Simulation summary

Calculations on L21 AlFe₂V with DFT (LDA) yield an enthalpy of formation of -0.52 eV/atom.
Calculations on Li2CGe [P63/mmc] with AM05 yield an enthalpy of formation of 0.79 eV/atom.
Calculations on RuSi₂W [Fm3̄m, #225] with DFT (PBE) yield an enthalpy of formation of -0.13 eV/atom.
Calculations on CaO₂Pt [R3̄m, #166] with DFT (PBEsol) yield an enthalpy of formation of -1.44 eV/atom.
With PET-MAD-S 1.6 (machine-learned potential), we obtain for CSi [Imm2, #44] an enthalpy of formation of 0.21 eV/atom. In the lab, CSi (phase not stated) shows a formation enthalpy of -65.3 kJ/mol (298 K).
Calculations on GaBPSb [P3m1] with MACE-MPA-0 (machine-learned potential) yield an enthalpy of formation of 0.00 eV/atom.
Calculations on ScAlN2 [P4/nmm] with DFT (r2SCAN) yield an enthalpy of formation of -1.75 eV/atom.
With PET-OMAD-S (machine-learned potential), we obtain for Al₅Ta [P6₃22, #182] an enthalpy of formation of -0.18 eV/atom.
With DFT (LDA), we obtain for Ge₂TiV [P4/mmm, #123] an enthalpy of formation of -0.24 eV/atom.
Calculations on FH₃Na₄ [Pm3̄m, #221] with DFT (PBE) yield an enthalpy of formation of -0.90 eV/atom.
With LAK, we obtain for antiperovskite Ca₃OPb an enthalpy of formation of -1.68 eV/atom.
Calculations on CHfOZr [P4/mmm, #123] with DFT (PBEsol) yield an enthalpy of formation of -1.74 eV/atom.
Calculations on C₂HfNTi₂ [I4mm, #107] with DFT (LDA) yield an enthalpy of formation of -1.34 eV/atom.
Calculations on defect chalcopyrite Al₂HgS₄ with DFT (LDA) yield an enthalpy of formation of -0.95 eV/atom.
With DFT (PBEsol), we obtain for ordered In₀.₅Ga₀.₅Sb₀.₅P₁.₅ [P3m1, #156] an enthalpy of formation of 0.05 eV/atom.
Calculations on PdS [P42/mmc] with SCAN yield an enthalpy of formation of -0.51 eV/atom. In experiments on PdS (P42/m), the formation enthalpy is -75 kJ/mol, or -0.39 eV/atom (298 K, thermochemical tables).
Calculations on ordered Mg₀.₅Cd₀.₅Se [P3m1, #156] with PET-MAD-S 1.6 (machine-learned potential) yield an enthalpy of formation of -1.12 eV/atom.
With DFT (PBEsol), we obtain for ordered Hf₀.₇₅Zr₀.₂₅N [Pm3̄m, #221] an enthalpy of formation of -1.98 eV/atom.
With PW91, we obtain for AlC₂V [R3̄m, #166] an enthalpy of formation of -0.08 eV/atom.
Calculations on AgMo [Pmma, #51] with DFT (PBEsol) yield an enthalpy of formation of 0.48 eV/atom.
Calculations on C₂Hf₂NTa [P3m1, #156] with DFT (PBE) yield an enthalpy of formation of -1.11 eV/atom.
Calculations on A15 V3Ir [Pm-3n] with LAK (remark: doubtful: it includes the strain energy of another functional's geometry) yield an enthalpy of formation of -0.61 eV/atom.
With DFT (LDA), we obtain for Al₄N₃P [P4̄3m, #215] an enthalpy of formation of -1.20 eV/atom.
Calculations on ordered Zr₀.₅Hf₀.₅C [P6̄m2, #187] with PET-OMAD-S (machine-learned potential) yield an enthalpy of formation of -0.63 eV/atom.